Computed values

Crystal; Symmetry; experimental value; Functional; Result
NiAs-type MgO; -; MgO (Fm-3m): thermal conductivity 53 W/(m K) (300 K, time-domain thermoreflectance), thermal conductivity 40 W/(m K) (298 K), thermal conductivity 38 W/(m K) (ceramic, 298 K); GGA-PBEsol; "average κ_L at 300 K 17.08 W m⁻¹ K⁻¹; phonon thermal conductivity κ_ph in the plane normal to c at 300 K 17.10 W m⁻¹ K⁻¹; c-axis phonon thermal conductivity κ_ph at T = 300 K 17.04 W m⁻¹ K⁻¹; κ_l,avg (300 K, no isotope scattering) 17.64 W m⁻¹ K⁻¹"
In4P3As; P-43m; -; PET-OMat-S+D3(BJ) (machine-learned potential); "average κ_L at 300 K 37.84 W m⁻¹ K⁻¹; κ_l,avg (300 K, no isotope scattering) 38.01 W m⁻¹ K⁻¹"